Computed values

MgCdZn2Te4 (I-42m) | GGA-PBEsol | cell volume per atom: 30.7 A^3/atom
B2 IrAl (Pm-3m), -2.25% [001] uniaxial strain | revTPSS | cell volume per atom: 13.2 A^3/atom
Au4CaSb2 (R-3m) | DFT-LDA | cell volume per atom: 20.9 A^3/atom
Ti4RhPd (P4/mmm) | AM05 | cell volume per atom: 15.2 A^3/atom
ordered BaScAs0.5P0.5 (Imma) | r²SCAN+SOC | cell volume per atom: 33.1 A^3/atom
Y5Co4Cu (P4/mmm) | HSE | cell volume per atom: 20.8 A^3/atom
A15 Mo3Ga (Pm-3n) | GGA-PBEsol | cell volume per atom: 14.8 A^3/atom [experiment: volume 15.06 Å³/atom (65 K, diffraction)]
Ga2AlBN4 (P-42m), under biaxial strain of -0.75% in the (001) plane | SOGGA | cell volume per atom: 9.4 A^3/atom